Simulation summary

Task: estimate the DFT-HSE06 result for Ag3PSe4 (Pmn21).
Answer: calculated min. direct gap 1.309 eV

Q: What does TPSS give for tetragonal CoPdSn$_4$ (P4/mmm, no. 123)?
A: The calculated energy gap is 0.00 eV.

Q: What does SevenNet-l3i5 (machine-learned potential) give for cubic YScAgIn (F$\bar{4}$3m, no. 216)?
A: The lowest zone-center optical phonon frequency (negative if imaginary) is 35.25 cm⁻¹.

Task: estimate the WC result for monoclinic Rb$_2$AuAgSe$_2$ (C2/m, no. 12).
Answer: hole eff. mass (directional harmonic avg.) 0.401 m_0

Task: estimate the DFT-HSE06 result for trigonal Zr$_3$C$_2$N (P$\bar{3}$m1, no. 164).
Answer: single-crystal elastic constant C33 491.2 GPa, single-crystal elastic constant C44 192.1 GPa, polycrystalline Poisson's ratio ν (Hill average) 0.196, polycrystalline P-wave velocity 8.550 km/s, transverse acoustic velocity v$_T$ in polycrystalline form 5.257 km/s and Debye temperature from elastic constants 742.6 K

Q: What does GW (G0W0@PBEsol) give for rhombohedral CsInO$_2$ (R$\bar{3}$m, no. 166)?
A: The calculated min. direct gap is 3.272 eV.

Q: What does DFT-HSE06 give for Au3Co2NiO6 (C2/m) (remark: not the ground state)?
A: The V/N is 11.1 Å³/atom.

Task: estimate the DFT-r2SCAN result for tetragonal NaCuAsO$_4$ (I$\bar{4}$, no. 82).
Answer: ΔE$_f$ -1.36 eV atom⁻¹

Task: estimate the PBEsol+D3(BJ) result for trigonal GaAl$_2$N$_3$ (P3m1, no. 156) (+1% (0001) biaxial strain).
Answer: calculated min. direct gap 2.979 eV
In experiments on GaAl2N3 (alloy, P63mc), the band gap is 4.87 eV (film, optical transmittance and reflectance).

Task: estimate the optB88-vdW result for hexagonal C40 TiSi$_2$.
Answer: ΔE$_f$ -0.39 eV atom⁻¹
Experiment gives TiSi2 (Fddd) a formation enthalpy of -170.9 kJ/mol (powder, high-temperature calorimetry).

Task: estimate the DFT-HSE06 result for tetragonal ZrNi$_2$Cu (I$\bar{4}$m2, no. 119).
Answer: density of states N(E) averaged over approximately E$_F$ ± 0.2 eV 0.213 states/eV per atom and mean Fermi velocity ⟨v$_F$⟩ 7.534 10⁵ m/s

Q: What does B1WC give for trigonal CdTiSeO$_6$ (P312, no. 149)?
A: The calculated min. direct gap is 3.515 eV.

Q: What does DFT-r2SCAN give for rhombohedral In$_2$Ga$_5$As$_7$ (R3m, no. 160)?
A: The hole eff. mass (directional harmonic avg.) is 0.085 m_0.

Task: estimate the HSE06+BSE result for tetragonal Hf$_2$N$_2$O (I4/mmm, no. 139).
Answer: ground-state direct-exciton binding energy 0.326 eV, first bright exciton energy E$_X$ 3.007 eV and index of refraction n at a wavelength of 589 nm accounting for electron-hole attraction 2.429

Q: What does DFT-PBEsol give for monoclinic ZnGa$_2$S$_2$Te$_2$ (C2, no. 5)?
A: The bulk modulus B$_0$ is 41 GPa.

Q: What does DFT-r2SCAN give for SrPbBrCl3 (Pmm2)?
A: The average distance d$_{avg}$ from Br to the 4 nearest atoms is 3.107 Å.

Q: What does SevenNet-l3i5 (machine-learned potential) give for tetragonal Hf$_3$Ru$_2$Cu (P4/mmm, no. 123)?
A: The V/N is 17.3 Å³/atom.

Q: What does DFT-PBEsol give for Pt2CuAl2 (P3m1)?
A: The single-crystal elastic constant C33 is 278.2 GPa, the single-crystal elastic constant C44 is 17.85 GPa, the intraband plasma frequency ω$_p$ (isotropic average) is 6.151 eV, the ħω_p,ab is 6.868 eV, the Drude ħω_p (c-axis component) is 4.377 eV and the (ρλ)_avg over directions is 9.838 10⁻¹⁶ Ω m².

Task: estimate the DFT-r2SCAN result for orthorhombic ordered AlAs$_{0.75}$Sb$_{0.25}$ (Pmm2, no. 25).
Answer: lowest zone-center optical phonon frequency (negative if imaginary) 73.42 cm⁻¹, orientation-averaged phonon thermal conductivity at 300 K 51.28 W/m-K and isotropic average of the lattice thermal conductivity tensor at 300 K in the absence of isotopic disorder 52.14 W/m-K

Task: estimate the DFT-r2SCAN result for In5PAs4 (R3m) (remark: without LO-TO splitting).
Answer: ω$_{max}$(Γ) 315 cm⁻¹

Q: What does DFT-HSE06 give for tetragonal ZnCuTeF (P4/nmm, no. 129) (remark: without LO-TO splitting)?
A: The ω$_{max}$(Γ) is 283 cm⁻¹.

Task: estimate the DFT-PBEsol result for orthorhombic Ba$_2$ZnAsP (Ima2, no. 46).
Answer: ΔE$_f$ -0.96 eV atom⁻¹

Q: What does DFT-HSE06 give for orthorhombic LaSF (Pnma, no. 62)?
A: The calculated energy gap is 4.05 eV.
Measurements on LaSF (P4/nmm) find a band gap of 2.71 eV (powder, diffuse reflectance).

Task: estimate the DFT-PBEsol result for cubic Cs$_2$KMoI$_6$ (Fm$\bar{3}$m, no. 225).
Answer: calculated energy gap 1.15 eV

Task: estimate the DFT-HSE06 result for trigonal Al$_2$Tl$_2$OSe$_3$ (P3m1, no. 156).
Answer: lowest zone-center optical phonon frequency (negative if imaginary) -166.3 cm⁻¹

Q: What does DFT (LDA) give for hexagonal Nb$_4$ZnSiC$_2$ (P$\bar{6}$m2, no. 187) (cell parameters taken from Nb$_4$ZnAlC$_2$)?
A: The density of states N(E) averaged over approximately E$_F$ ± 0.2 eV is 0.512 states/eV per atom.

Q: What does DFT-PBEsol give for BaCaGeS₄ (P2₁/m, No. 11)?
A: The calculated energy gap is 2.23 eV.

Task: estimate the DFT-PBEsol result for W3Mo (Pmm2) (remark: doubtful).
Answer: density of states N(E) averaged over approximately E$_F$ ± 0.2 eV 0.362 states/eV per atom

Task: estimate the DFT-PBEsol result for monoclinic Ga$_2$Al$_2$P$_3$Sb (C2, no. 5) (pressurized to 6 GPa) (remark: without LO-TO splitting).
Answer: ω$_{max}$(Γ) 475 cm⁻¹

Q: What does DFT-PBEsol give for tetragonal BaPtZnGa$_2$ (I$\bar{4}$m2, no. 119)?
A: The lowest zone-center optical phonon frequency (negative if imaginary) is -29.18 cm⁻¹.

Q: What does r2SCAN+D3(BJ) give for Rh3In2S2 (R-3m)?
A: The ΔE$_f$ is -0.66 eV atom⁻¹.

Task: estimate the DFT-r2SCAN result for orthorhombic Ba$_2$Cu$_3$Se$_5$ (Cmmm, no. 65).
Answer: V/N 27.3 Å³/atom